Crystal  Symmetry  System  Theory  Remark  Result  experimental value
Ta2V2CN3  Pmm2  -  AM05  doubtful: it includes the strain energy of another functional's geometry  formation energy -1.01 eV/atom  -
AlNaAsH  No. 186  at 3 GPa  PBEsol+D3(BJ)-ATM  without LO-TO splitting  highest zone-center phonon frequency 1686 cm-1  -
SnZrHfS6  No. 8  +2% biaxial strain in the (001) plane, other dimensions held  evGW0@PBEsol  -  theoretical smallest direct gap 2.071 eV  -
ZnCuSrBa  No. 160  on the lattice of BaSrPtZn  PBEsol  -  resistivity times mean free path, ρλ (along c) 24.84 10⁻¹⁶ Ω m²  -
RbCs3S2  No. 115  at 0.5 GPa  HSE06  without LO-TO splitting  highest zone-center phonon frequency 180 cm-1  -
AlInAsSb  No. 59  -  PBEsol  -  lattice constant a 4.881 Å; lattice constant b 5.643 Å; lattice constant c 6.511 Å; density 6.268 g/cm³; mean distance to the nearest neighbour 2.811 Å  -
Zn2HgCdTe4  No. 8  +1% uniaxial strain along [100]  Stillinger-Weber (force field)  -  volume 31.1 Å³/atom  -
Ge3Si5  No. 160  -  HSE06  -  volume 21.1 Å³/atom  -
In3AlS4Se2  No. 8  -  PBEsol  -  mean electronic relative permittivity 5.265; long-wavelength refractive index (mean over directions) 2.295  -
PdPt  No. 141  -  LDA  -  density of states within about 0.2 eV of the Fermi level 1.887 states/eV per atom; mean Fermi velocity 2.978 10⁵ m/s  -
silver aluminium selenide  No. 156  -  HSE06  -  theoretical band gap 1.87 eV  AgAlSe2 (I-42d): band gap 2.55 eV
Zr2RuSi2  Immm  +1% uniaxial strain along [001], other dimensions held  PET-OMat-S (machine-learned potential)  -  lowest optical phonon at the zone centre (negative if imaginary) 147.7 cm⁻¹  -
Al7N2P5  No. 160  -  SevenNet-l3i5 (machine-learned potential)  -  bulk modulus 94 GPa  -
MgSrBa2S4  No. 10  -  r2SCAN  -  lowest optical phonon at the zone centre (negative if imaginary) -46.21 cm⁻¹; mean electronic relative permittivity 4.692; long-wavelength refractive index (mean over directions) 2.166  -
Cu2NiTa  No. 99  -  r2SCAN  -  volume 12.8 Å³/atom  -
FeVSb  No. 194  +3% uniaxial strain along [1-100], other dimensions held  HSE06  doubtful  spin polarisation near the Fermi level -3.23 %; largest spin moment on one atom 2.593 μB  -